Crystal, Symmetry, Case, Functional, Remark, Result, experiment
Pt₂B, P6₃/mmc, -, HSE06, without LO-TO splitting, top zone-centre optical mode 538 1/cm, -
WC-type niobium(III) nitride, -, -, rMS-RPBEl, -, DOS within ~0.4 eV of E_F 0.144 states/eV per atom, -
MgLiCuSnS4, I-4, -, r2SCAN, -, frequency of the lowest Γ-point optical mode (negative values denote imaginary frequencies) 83.36 1/cm, -
Mo₂RuCu, P4mm, -, LDA, -, DOS within ~0.2 eV of E_F 1.039 states/eV per atom; average band velocity magnitude at E_F 2.540 10⁵ m/s, -
LiCd₂GaTe₄, I4̄2m, -, r2SCAN, -, atomic volume 32.7 Å³/atom, -
CaGeN, P4/nmm, "+3% uniaxial strain along [001], other dimensions held", LDA, -, DOS within ~0.2 eV of E_F 0.183 states/eV per atom, -
Ti₂TaGe, Fm3̄m, -, HSE06, -, computed band gap E_g 0.00 eV, -
Hf₂TiCN₂, I4/mmm, on the lattice of Hf2ZrCN2, PBEsol, -, intrinsic resistivity at 300 K 19.2 μΩ cm, -
V₃Al, P4/mmm, -, HSE03, -, DOS within ~0.4 eV of E_F 0.596 states/eV per atom, -
LuCuSi, P63mc, +1% biaxial strain in the (0001) plane, r2SCAN, -, atomic volume 17.2 Å³/atom, unstrained LuCuSi (P63/mmc): volume = 17.33 Å³/atom (diffraction)
ordered Mg₀.₄Zn₀.₆Se, I4̄m2, -, r2SCAN, without LO-TO splitting, top zone-centre optical mode 349 1/cm, -
Sn3Ge4C3, Cm, -, PBEsol, -, highest phonon frequency at q = 0 for the cell used in the calculation 683.0 1/cm, -
Ti₅Cu, Cmmm, -, PBEsol, -, enthalpy of formation 0.02 eV atom⁻¹, -
ScPtNiZn, I4̄m2, -, PBEsol, -, DOS within ~0.2 eV of E_F 0.377 states/eV per atom; average band velocity magnitude at E_F 5.539 10⁵ m/s; G_Hill 56.36 GPa; E_VRH 151.1 GPa; elastic stiffness constant C11 191.9 GPa; elastic stiffness constant C12 132.2 GPa, -
Ge₂Nb₂O₇, C2/m, -, r2SCAN, doubtful, effective mass of electrons 1.38 m_e, -
SrPbP, P4/nmm, at 3 GPa, HSE06, -, atomic volume 28.2 Å³/atom, -
HfSc3Pd2Au6, I4mm, -, PET-OMat-S (machine-learned potential), -, enthalpy of formation -0.81 eV atom⁻¹, -
ordered Mg₀.₆Zn₀.₄O, I4/mmm, -, LDA, -, computed band gap E_g 2.37 eV, -
BiSbAs2, R3m, -1% uniaxial strain along [1-100], optPBE-vdW, -, atomic volume 29.9 Å³/atom, -
Tl₂PdHgBr₆, C2/m, -, PBEsol, doubtful: two programs disagree under PBEsol, hole effective mass (harmonic mean over directions) 0.977 m_e, -
Y₂BiSbO₈, Cmmm, -, PET-OMAD-S (machine-learned potential), without LO-TO splitting, top zone-centre optical mode 692 1/cm, -
VNi₅, F4̄3m, on the lattice of ZrNi5, SevenNet-0 (machine-learned potential), without LO-TO splitting, top zone-centre optical mode 425 1/cm, -
TlCu₃SeS, C2/m, -, HISS, -, computed band gap E_g 1.22 eV, -
Rb2CdF2I2, I4/mmm, -0.5% biaxial strain in the (001) plane, PBEsol, -, frequency of the lowest Γ-point optical mode (negative values denote imaginary frequencies) 35.86 1/cm; average ε_∞ 3.433; isotropically averaged refractive index n(λ → ∞) 1.853; birefringence (n_e − n_o) 0.155, -
RhIn2, Fm-3m, -, HSE06, -, DOS within ~0.2 eV of E_F 0.408 states/eV per atom; average band velocity magnitude at E_F 11.00 10⁵ m/s, -
Rb₂ThBr₂I₄, C2/m, -, PBEsol, -, average ε_∞ 3.624; isotropically averaged refractive index n(λ → ∞) 1.904, -
CuBSSe, Cc, -, HSE06, -, frequency of the lowest Γ-point optical mode (negative values denote imaginary frequencies) 85.07 1/cm, -
HfCrPt₄, Pmmm, -, PBEsol, not the ground state, polycrystalline longitudinal sound velocity 4.303 km s⁻¹; polycrystalline shear wave velocity 2.184 km s⁻¹; elastic Debye temperature θ_D 293.6 K, -
TaRu₃Ge₂, P4/mmm, -1.6% uniaxial strain along [001], PBEsol, doubtful, strain energy 2.514 meV/atom, -
In5N4P, R3m, at 10 GPa, LDA, -, computed band gap E_g 0.00 eV, -
CsKS, P4₂/mmc, -, SG4, -, enthalpy of formation -0.94 eV atom⁻¹, -
SrCoSi₆, P4/mmm, -, PBEsol, -, intrinsic resistivity at 300 K 27.7 μΩ cm, -